| compound | symmetry | theory | cell volume per atom [Å3/atom] | experiment |
|---|---|---|---|---|
| KN<sub>3</sub> | R-3m, #166 | PET-OMAD-S (machine-learned potential) | 20.3 | KN3 (I4/mcm): volume 16.62 Å³/atom (diffraction) |
| MgSn<sub>2</sub>Zn<sub>2</sub>O<sub>5</sub> | R3m, #160 | SevenNet-l3i5 (machine-learned potential) | 14.8 | - |
| Tl<sub>2</sub>SbBi | I-42d, #122 | HSE06 | 38.9 | - |
| KVTe<sub>3</sub> | C222<sub>1</sub>, #20 | MACE-MPA-0 (machine-learned potential) | 32.6 | - |
| ScHfN<sub>2</sub> | R-3m, #166 | PBEsol | 11.3 | - |
| Ca<sub>3</sub>Ag<sub>2</sub>Ga | Cmmm, #65 | BEEF-vdW | 26.3 | - |
| ordered Sn<sub>0.375</sub>Si<sub>0.375</sub>Ge<sub>0.25</sub> | Cm, #8 | HISS | 25.6 | - |
| Ti<sub>3</sub>RuCd<sub>2</sub> | P4/mmm, #123 | r²SCAN | 17.3 | - |